DFT results

* W6AlSiC4 [P-6m2]: PET-OMat-S (machine-learned potential) G_VRH 114.6 GPa, Young's modulus E in the Hill approximation 298.3 GPa, second-order elastic constant C11 378.0 GPa, second-order elastic constant C12 152.8 GPa, second-order elastic constant C13 209.2 GPa, second-order elastic constant C33 363.2 GPa
* PbHfO₃ (lead hafnium oxide) [Imma]: r²SCAN mean atomic volume 13.8 Å³ per atom; vs lab value: PbHfO3 (Pbam): volume = 14.12 Å³/atom (diffraction)
* Pb₂ZrTiO₆ (lead zirconium titanium oxide) [Pmm2]: GGA-PBEsol a-axis length 4.008 Å, b-axis lattice constant 7.934 Å, unit cell dimension c 4.273 Å, crystallographic density Dx 7.938 g/cm³, nearest-neighbor distance averaged over all atoms 2.033 Å, min. NN distance for Pb 2.469 Å
* ordered Sn₀.₅Ge₀.₅Se₂ [Cmmm]: PBE+D3(BJ) (remark: doubtful: it includes the strain energy of another functional's geometry) formation enthalpy -0.04 eV per atom
* Pb₃Si₃C₄Ge₂ [P3m1]: rev-vdW-DF2 mean atomic volume 17.8 Å³ per atom
* zincblende Si₀.₅Sn₀.₅: PET-MAD-S 1.6 (machine-learned potential) formation enthalpy 0.16 eV per atom
* HfVO₄ (hafnium vanadium oxide) [P-4m2]: GGA-PBEsol maximum local spin moment 1.028 μB
* TiSiO4 [P2], +0.75% uniaxial strain along [010]: GGA-PBEsol energy relative to the unstrained structure 0.063 meV per atom, uniaxial stress (tension positive) 0.271 GPa
* InB2N3 [Fmm2], on the lattice of GaB2N3: r2SCAN+rVV10 hole effective mass mh* harmonically averaged over directions 1.044 m_e
* KLaHfTiO₆ [F-43m], at a pressure of 2 GPa: r²SCAN a-axis length 7.970 Å, crystallographic density Dx 6.565 g/cm³, nearest-neighbor distance averaged over all atoms 2.129 Å, min. K–1NN distance 2.818 Å, largest K–ligand distance in the first coordination shell 2.818 Å, ΔV/V -1.019 %
* NbMoN2 [P3m1]: PET-MAD-S 1.6 (machine-learned potential) formation enthalpy -0.58 eV per atom
* Zr2FeCo3 [R-3m]: r²SCAN density of states within about 0.2 eV of the Fermi energy 0.908 states/eV per atom, DOS spin polarization near EF -16.46 %, maximum local spin moment 2.545 μB
* zincblende CdS, under biaxial strain of +3% in the (111) plane, other dimensions fixed: RPBE+D3 me* 0.13 m_e; vs lab value: unstrained CdS (P63mc): electron mass = 0.2 m_e (at Γ)
* GeSi₂O₆ [C222], under biaxial strain of +3.6% in the (100) plane, other dimensions fixed: MACE-MPA-0 (machine-learned potential) energy relative to the unstrained structure 29.88 meV per atom, avg. in-plane stress (+ = tension) 8.416 GPa
* Li₄YNbN₄ (lithium yttrium niobium nitride) [P2/m]: GGA-PBEsol theoretical band gap Eg 1.01 eV
* ordered In₀.₅Ga₀.₅Sb [R-3m]: PET-MAD-S 1.6 (machine-learned potential) bulk modulus K 53 GPa
* In₉Al₂GaTe₃Se₉ [P31m], (0001)-plane biaxial strain: +1%: PBE+D3(BJ) a-axis length 7.063 Å, unit cell dimension c 16.81 Å, crystallographic density Dx 5.146 g/cm³, nearest-neighbor distance averaged over all atoms 2.663 Å, min. Ga–1NN distance 2.632 Å, largest Ga–ligand distance in the first coordination shell 2.704 Å
* LaScAlN₃ (lanthanum scandium aluminum nitride) [P3m1]: PET-MAD-S 1.6 (machine-learned potential) (remark: without LO-TO splitting) maximum zone-center phonon frequency (no LO-TO splitting) 636 cm⁻¹
* SrCaZrFeO₆ [F-43m]: GGA-PBEsol (remark: doubtful: it includes the strain energy of another functional's geometry) formation enthalpy -2.66 eV per atom
* BiInSe3, sheet, +0.75% biaxial strain in its plane: HSE06 theoretical band gap Eg 1.82 eV
* HfTi₂VO₈ (hafnium titanium vanadium oxide) [Pm]: BLYP (remark: doubtful: it includes the strain energy of another functional's geometry) formation enthalpy -3.14 eV per atom
* Ti₃C₂F [P-4m2], [100], [001] shear strain component = +2.25%: r²SCAN density of states within about 0.2 eV of the Fermi energy 0.745 states/eV per atom, energy relative to the unstrained structure 0.979 meV per atom, shear stress τ 1.189 GPa
* HfTiNbVN₄ [P2/m]: GGA-PBEsol crystallographic density Dx 8.826 g/cm³, nearest-neighbor distance averaged over all atoms 2.150 Å, a-axis length 5.268 Å, b-axis lattice constant 3.053 Å, unit cell dimension c 5.285 Å, ∠(a, c) of the conventional cell 109.3 deg
* In3GaN4 [C2/m], +1.6% biaxial strain in the (001) plane: GGA-PBEsol (remark: doubtful: the gap is so narrow that the bands may be crossed or inverted) theoretical band gap Eg 0.08 eV
* Heusler CrFe₂Si: GGA-PBEsol mean atomic volume 10.5 Å³ per atom
* ordered W₀.₅Mo₀.₅Te₂ [C2/m], uniaxial strain ε = -0.75% along [010]: rev-vdW-DF2 (remark: doubtful) me* 0.46 m_e
* ilmenite-type LiNbO₃: vdW-DF-cx hole effective mass mh* harmonically averaged over directions 1.769 m_e
* La-Ag-Pb compound La₅AgPb₃ [P6₃/mcm], (10-10)-plane biaxial strain: +1.6%: r²SCAN energy relative to the unstrained structure 3.631 meV per atom, avg. in-plane stress (+ = tension) 1.147 GPa
* Ni-Fe compound NiFe [P-6m2]: GGA-PBEsol free-carrier plasma energy in the c direction 5.169 eV, ρ0λ averaged over transport directions 6.617 10⁻¹⁶ Ω m², (ρλ)_ab 6.098 10⁻¹⁶ Ω m², product of resistivity and electron mean free path along the c direction 7.976 10⁻¹⁶ Ω m²
* LiNbO3-type ZnGeO₃ [R3c]: GGA-PBEsol theoretical minimum direct band gap 1.698 eV
* Hf₂S₂SeTe [Pm]: PET-OMat-S (machine-learned potential) (remark: doubtful: it includes the strain energy of another functional's geometry) formation enthalpy -1.12 eV per atom
* BAlSb₂ [P-4m2], +2.4% uniaxial deformation along [110], cell otherwise fixed: GGA-PBE theoretical band gap Eg 0.00 eV